Computed values

Crystal & Symmetry & Theory & Result & experiment \\
\hline
Y$_{12}$Ru$_6$In & Im$\bar{3}$ & r2SCAN & volume 25.3 Å³/atom & - \\
Mg$_3$IrIn$_3$ & P6$_3$/mmc & r2SCAN & absorption of a small sphere in water (400 to 700 nm) 13 μm²/μm³; absorption of a small sphere in water (700 to 1350 nm) 4.1 μm²/μm³ & - \\
PdRh$_2$Te$_6$ & C2/m & r2SCAN+rVV10 & permittivity at 633 nm (ε1) 7.2; permittivity at 633 nm (ε2) 24 & - \\
BiSbTeSe2 & R3m & r2SCAN+rVV10 & calculated least direct gap 0.58 eV; calculated band gap with spin-orbit coupling 0.00 eV & BiSbTeSe2 (tetradymite solid solution, R-3m): band gap = 0.3 eV (77 K, scanning tunneling spectroscopy) \\
Ba$_3$MnFe$_2$O$_8$ & P$\bar{3}$m1 & r2SCAN + spin-orbit coupling & magnetic anisotropy constant -0.26 MJ/m³; magnetic anisotropy energy -0.11 meV per magnetic atom & - \\
Zr$_5$Ru$_6$Sb & Immm & r2SCAN & field gradient Vzz (Sb) 2.75 ×10²¹ V/m²; field gradient's asymmetry (Sb) 0.34; quadrupole coupling size (Sb) 36.1 MHz; highest NQR line (Sb) 10.6 MHz & - \\
FrCuGaF6 & Imma & r2SCAN shifted to the HSE06 gap & refractive index at long wavelengths 1.49; electronic permittivity 2.22; refractive index at 589 nm 1.50; birefringence at long wavelengths 0.041; birefringence at 589 nm 0.045; Abbe number 84 & - \\
Mg$_3$Au$_2$Zn$_4$ & C2/m & r2SCAN & plasma frequency 7.11 eV; rms Fermi velocity 10.3 ×10⁵ m/s; resistivity times mean free path 10.6 ×10⁻¹⁶ Ω m²; lowest plasma frequency 6.30 eV; highest plasma frequency 7.49 eV; resistivity times mean free path along best axis 9.61 ×10⁻¹⁶ Ω m² & - \\